Computed values

| Formula | Space group | System | Method | Minimum direct G0W0 band gap (r2SCAN starting point) [eV] | Smallest vertical gap minus band gap by single-shot GW on r2SCAN orbitals [eV] | observed |
|---|---|---|---|---|---|---|
| GeSi4H2 | P-3m1, no. 164 | start: r²SCAN | G0W0 from r2SCAN | 1.82 | 0.17 | - |
| Lu2O2(CN2) | P-3m1 | - | G0W0 from r2SCAN | 5.92 | 0.00 | - |
| double perovskite YBa2SbO6 | Fm-3m, no. 225 | start: r²SCAN | G0W0 from r2SCAN | 6.35 | 0.00 | - |
| anatase TiO2 | I41/amd, no. 141 | start: r²SCAN | G0W0 from r2SCAN | 4.08 | 0.34 | smallest direct gap 3.98 eV (anatase, experiment quoted from earlier work) |
| GaGeSe | R-3m, no. 166 | start: r²SCAN | G0W0 from r2SCAN | 1.17 | 0.00 | - |
| alpha-Zn2V2O7 | C2/c | - | G0W0 from r2SCAN | 4.67 | 0.11 | - |
| kyanite-type Al2GeO5 | P-1 | start: r²SCAN | G0W0 from r2SCAN | 7.55 | 0.11 | - |
| Ac2GaAlO6 | Fm-3m | start: r²SCAN | G0W0 from r2SCAN | 6.10 | 0.00 | - |